Crystal; Symmetry; System; Theory; Remark; Result; experiment
C14H18Br2N2Pd; P-1, No. 2; -; r2SCAN+rVV10; -; energy separation between the two highest valence bands 0.17 eV; -
NpLi2KBr6; R3, No. 146; -; r2SCAN+U; -; "potassium 3p occupation number per atom 6.0; potassium 3p band centre (filled states only, valence band top at zero) -12.88 eV; neptunium 6d occupation number per atom 1.7; neptunium 5f occupation number per atom 4.2; neptunium 5f band centre (filled states only, valence band top at zero) -0.29 eV; bromine 4p occupation number per atom 5.5"; -
Ba12Au6Al; Im-3; -; r²SCAN; -; "barium 5p occupation number per atom 6.0; centre of gravity of the occupied Ba 5p states with respect to the Fermi energy -14.41 eV; gold 5d occupation number per atom 9.8; centre of gravity of the occupied Au 5d states with respect to the Fermi energy -4.67 eV; aluminum 3p occupation number per atom 3.5; centre of gravity of the occupied Al 3p states with respect to the Fermi energy -0.51 eV"; -
RbBiSe2O8; P-3, No. 147; -; r2SCAN shifted to the HSE06 gap; -; "index of refraction at 589 nm for light polarized perpendicular to the c-axis 1.79; c-axis refractive index at 589 nm 1.84"; -
BiAsN; Cm; -; r2SCAN+rVV10; -; "closest N–N contact distance 1.10 angstrom; nearest-neighbour bond length d(Bi–As) 2.76 angstrom"; -
AlCr3; Pm-3n, No. 223; -; r²SCAN; With all its spins parallel, the crystal lies 157 meV per spin above this order in r2SCAN, which is far less than in the model. So its spins don't follow the model, and none of these values can be relied on; mean Cr spin moment together with the spin it induces in its surroundings 3.16 μ_B; -
AlZnCu2Te4; I-42m, No. 121; -; r2SCAN+rVV10; -; "elastic stiffness C11 72.9 GPa; elastic stiffness C12 49.6 GPa; elastic stiffness C13 50.1 GPa; elastic stiffness C33 75.7 GPa; elastic stiffness C44 27.8 GPa; elastic stiffness C66 20.2 GPa"; -
Sn2Ca5N6; C2/m, No. 12; -; r2SCAN shifted to the HSE06 gap; -; "refractive index n (λ → ∞) 2.33; clamped-ion dielectric permittivity ε(∞) 5.44; 589 nm refractive index 2.51; double refraction at long wavelengths 0.124; birefringence at 589 nm 0.156; lowest photon energy with direct absorption coefficient α_dir ≥ 1 μm⁻¹ 2.50 eV"; -
ZnAuScCa; P4mm, No. 99; -; r²SCAN; -; "nearest-neighbour bond length d(Sc–Au) 2.85 angstrom; nearest-neighbour bond length d(Sc–Zn) 2.88 angstrom; nearest-neighbour bond length d(Ca–Zn) 3.20 angstrom"; -
Hg3Th; P6_3/mmc, No. 194; -; r²SCAN; -; volume 24.9 Å^3/atom; volume = 23.94 Å³/atom (diffraction)
C14H30N8O4Pt; P-1; -; HSE06; -; "calculated direct band gap 3.62 eV; calculated band gap with SOC 3.48 eV; calculated smallest direct gap including spin–orbit coupling (SOC) 3.53 eV"; -
U3CdRb4O12; Im-3m, No. 229; -; r²SCAN; -; "average Bader volume per Rb atom 22.4 Å^3; average Bader volume per Cd atom 15.3 Å^3; average Bader volume per U atom 14.1 Å^3; average Bader volume per O atom 14.6 Å^3"; -
AgLiCsCl3; Cmcm, No. 63; -; r2SCAN+rVV10; -; calculated band gap 3.37 eV; -
CHKN4O; P2_1/c, No. 14; -; r2SCAN+rVV10; -; "potassium 3p occupation number per atom 6.0; potassium 3p band centre (filled states only, valence band top at zero) -11.90 eV; carbon 2p occupation number per atom 1.9; carbon 2p band centre (filled states only, valence band top at zero) -6.48 eV; oxygen 2p occupation number per atom 4.8; oxygen 2p band centre (filled states only, valence band top at zero) -3.03 eV"; -
GaYTl2Cl6; R-3, No. 148; -; r2SCAN+rVV10; -; "average Bader volume per Tl atom 33.8 Å^3; average Bader volume per Y atom 13.7 Å^3; average Bader volume per Ga atom 23.1 Å^3; average Bader volume per Cl atom 32.3 Å^3"; -
C8H10N4O4; P-1, No. 2; -; r2SCAN+rVV10; -; "hole mass 2° off [11−1] 6.7 m_0; hole mass 20° off [1−10] 14 m_0; hole mass 26° off [011] 30 m_0"; -
Sm2OSeF2; P63/m; -; r2SCAN shifted to the HSE06 gap; -; "refractive index n (λ → ∞) 2.13; clamped-ion dielectric permittivity ε(∞) 4.52; 589 nm refractive index 2.20; double refraction at long wavelengths 0.102; birefringence at 589 nm 0.124; Abbe number (νd) 22"; -
ZnPd3Ba2Sb4; P-4m2, No. 115; -; r2SCAN+rVV10; -; "400–700 nm absorption cross section per volume of a sphere in water in the small-particle limit 19 μm²/μm³; 700–1350 nm absorption cross section per volume of a sphere in water in the small-particle limit 10 μm²/μm³"; -
ZnAg4La5; P4/mmm, No. 123; -; r²SCAN; -; "plasma energy 4.07 eV; Fermi velocity vF (rms) 4.93 ×10⁵ m/s; resistivity–mean free path product (ρλ) 15.8 ×10⁻¹⁶ Ω m²; minimum plasma energy ħω_p 3.26 eV; largest intraband plasma frequency 4.42 eV; product of resistivity and electron mean free path along the most favourable axis 13.7 ×10⁻¹⁶ Ω m²"; -
Al9Fe3Y; C2/m, No. 12; -; r²SCAN; -; elastic stiffness C46 -5.5 GPa; -
VAu3Te4; P-43m, No. 215; -; r2SCAN+rVV10; -; "energy above the convex hull 104 meV per atom; energy of cohesion 3.44 eV atom⁻¹; mass density 8.12 g/cm^3; formation enthalpy with spin-orbit coupling -0.142 eV atom⁻¹"; -
VCoMg6O8; P4/mmm, No. 123; -; r2SCAN+U; -; "main component Vzz of the EFG tensor at Co 10.3 ×10²¹ V/m²; EFG asymmetry parameter η at the Co site 0.42; Co quadrupolar coupling constant CQ (absolute value) 105 MHz; frequency of the uppermost Co NQR line 22.1 MHz; main component Vzz of the EFG tensor at V 0.68 ×10²¹ V/m²; EFG asymmetry parameter η at the V site 0.51"; -
ZnH4P2O4; Pmma, No. 51; -; r2SCAN+rVV10; -; "average Bader volume per Zn atom 8.6 Å^3; average Bader volume per H atom 10.4 Å^3; average Bader volume per P atom 4.7 Å^3; average Bader volume per O atom 15.4 Å^3"; -
Li4FeW2SbO12; P1; 121Sb Mössbauer spectrum; r²SCAN; -; "isomeric shift of Sb referred to InSb 8.60 mm/s; quadrupolar coupling constant at the Sb nucleus 1.23 mm/s; main component Vzz of the EFG tensor at Sb -2.80 ×10²¹ V/m²; EFG asymmetry parameter η at the Sb site 0.36"; -